Simulation summary

r²SCAN gives ZrCoGa (P-62m, hexagonal) an average volume per atom of 15 Å3/atom.
PBE predicts that MgPt4Al4 (I4/mmm) has a formation energy of -0.9 eV per atom.
r2SCAN+rVV10 predicts that La2MgGe2 (P4/mbm, tetragonal) has a spin polarization of the current (negative for minority spin) of 0.0 %, an RMS Fermi velocity vF,rms of 3.83 10⁵ m/s, a ħω_p (minimum over directions) of 2.16 eV, a ρ0λ of 38.6 10⁻¹⁶ Ω m², a best-axis ρλ product of 35.5 10⁻¹⁶ Ω m² and a ρ0λ along the worst transport axis of 40.4 10⁻¹⁶ Ω m².
r2SCAN+rVV10 predicts that Rb2BiSbTe4 (R-3m, rhombohedral) has a magnetic moment of 0.0 μB/atom.
Boltzmann equation in PET-MAD, on a structure that the potential relaxed and DFT didn't gives Cs3TaO8 (I-42m) (temperature: 300) a proportion of lattice thermal conductivity due to interband phonon tunnelling at room temperature (Boltzmann transport, machine-learned interatomic potential) of 21 %, a fraction of the scattering of heat-carrying phonons arising from four-phonon (4ph) processes at room temperature in a Boltzmann transport calculation with a machine learning interatomic potential (MLIP) of 14 % and a MLIP-BTE mean free path Λ50 at 50% thermal conductivity accumulation at room temperature of 7.6 nm.
PBEsol, from the optical spectrum gives CaCuSbAs (P4/nmm) (wavelength: 633, thickness: 10) a Drude plasma frequency of 5.41 eV.
r²SCAN predicts that NaTlBa2Te4 (I-42m, tetragonal) has a low-frequency dielectric constant of 16.
r²SCAN predicts that KNbWO6 (P1, triclinic) has an average volume per atom of 16 Å3/atom.
r²SCAN predicts that CrB-type HfPt has a minimum eigenvalue of the electron-phonon resistivity tensor ρe-ph at room temperature of 13.91 μΩ-cm.
r²SCAN gives D03 Cu3Al a lowest principal plasma energy of 9.29 eV, a solar absorptance of a flat surface of 18 %, a quasi-static Q_LSPR (−ε1/ε2) at 800 nm of 11.31, a reflectance (800 nm) of 97 %, a visible light transmittance of a film 10 nm thick of 76 % and a reflectance contrast between polarisations at 800 nm of 0 points.
r²SCAN predicts that Y4P3Se (Pm-3m, cubic) has an average volume per atom of 23 Å3/atom.
Experimentally, Mo3Ga (Pm-3n) has a formation enthalpy of -66.4 kJ/mol (powder, high-temperature direct synthesis calorimetry). r²SCAN gives A15 Mo3Ga (Pm-3n) a formation energy of -0.2 eV per atom.
PBEsol predicts that PdGa5 (I4/mcm) has a calculated density of 7.46 g/cm^3 and a density of states at the Fermi energy of 0.24 per eV per atom.
HSE06 gives Cs2Na2H3F (P4/nmm, tetragonal) a calculated band gap of 3.8 eV.
r²SCAN gives LuSBr (Pmmn, orthorhombic) a magnetic moment of 0.0 μB/atom.
r²SCAN gives BaAuGe (Fmm2) an intraband plasma energy at the r2SCAN level of 2.35 eV, a r2SCAN resistivity of a square wire of width 8 nm at room temperature of 84.0 μΩ-cm, a ρph(77 K) from Ziman's formula with r2SCAN of 24.57 μΩ-cm, a temperature coefficient of resistivity (TCR) due to electron-phonon scattering at room temperature, calculated with r2SCAN of 0.34 % per K, a Drude relaxation time at room temperature (r2SCAN) of 7.7 fs and a maximum-to-minimum directional resistivity ratio of 6.31.
linear response in r2SCAN predicts that YScS2 (Fd-3m, cubic) has an electron-phonon coupling constant λ (r2SCAN) of 0.75.
r2SCAN+rVV10 predicts that SnP2S6 (C2, monoclinic) (remark: without LO-TO splitting) has a highest-frequency Γ mode without LO–TO splitting of 605 cm^-1.
r2SCAN with independent particles and HSE06's gap, at 800 nm predicts that LiCa3NbN4 (P-1, triclinic) (gap: HSE06, wavelength: 800, thickness: 500) has a refractive index at 800 nm (for photon energies below the direct gap) of 2.37 and a birefringence Δn at 800 nm for a photon energy below the direct gap of 0.128.
r2SCAN+rVV10 gives AgPb2Br5 (C2/c, monoclinic) a principal EFG component Vzz at Br of 11.70 10²¹ V/m², an EFG asymmetry parameter η at Br of 0.76, a ⁷⁹Br NQR frequency of 47.6 MHz and a CQ(⁷⁹Br) of 87.30 MHz.
r²SCAN predicts that SmBiV2O8 (I-4m2) has a formation energy of -2.7 eV per atom.
r²SCAN predicts that Li2Be2SiTe5 (C2, monoclinic) has a highest hole effective mass in any crystal direction of 2.17 m0, a VB1–VB2 splitting at the VBM of 0.19 eV, a minimum energy separation to the next conduction band for states near the CBM of 0.58 eV and a minimum VB1–VB2 splitting over states near the VBM of 0.13 eV.
r2SCAN+rVV10 gives LaNi2Ge2 (I4/mmm) an average volume per atom of 17 Å3/atom.
r²SCAN predicts that Rb2HfGe3O9 (P63/m, hexagonal) has a low-frequency dielectric constant of 10.
Boltzmann equation in PET-MAD, on a structure that the potential relaxed and DFT didn't predicts that CaHfAs2 (R-3m, rhombohedral) (temperature: 300, grain: 50) has a proportion of lattice thermal conductivity due to interband phonon tunnelling at room temperature (Boltzmann transport, machine-learned interatomic potential) of 2 %, a fraction of the scattering of heat-carrying phonons arising from four-phonon (4ph) processes at room temperature in a Boltzmann transport calculation with a machine learning interatomic potential (MLIP) of 8 %, a MLIP-BTE mean free path Λ50 at 50% thermal conductivity accumulation at room temperature of 26.6 nm and an orientationally averaged lattice thermal conductivity κ_lat with grain-boundary scattering (d = 50 nm, T = 300 K, ML potential, BTE) of 3.04 W/m-K.
HSE06 gives Th2COF2 (R3m, rhombohedral) a magnetic moment of 0.0 μB/atom.
HSE06 gives calcium pyroniobate (Cc, monoclinic) (remark: without LO-TO splitting) a highest-frequency Γ mode without LO–TO splitting of 903 cm^-1.
r²SCAN predicts that vanadium antimonate (I41/a, tetragonal) has an average volume per atom of 12 Å3/atom.
phonons alone in PBEsol, at 300 K gives Lu4SnCN2 (P3m1, trigonal) an electron MFP at room temperature of 7.1 nm.
r2SCAN+rVV10 gives BaSrMg2S4 (Cm, monoclinic) a maximum electromechanical coupling coefficient k_t² of 1.3 %, a d33,max of 20.8 pC/N, an e33,max of 0.29 C m⁻², a maximum effective transverse piezoelectric coefficient e31,f of 0.67 C m⁻², a maximum longitudinal piezoelectric voltage coefficient of 179.3 mV m/N and a (e31,f²/ε)_max of 3.4 GPa.
PBE gives ScMgCu4 (F-43m) (wavelength: 633, thickness: 10) a volume-normalized absorption cross-section of a small spherical particle in water, averaged over λ = 700–1350 nm of 4.2 μm² per μm³ and an average interband ε2 from 800 to 2500 nm of 50.1.
PBEsol predicts that KMg2Zn2P3 (R-3m, rhombohedral) has a calculated density of 3.06 g/cm^3.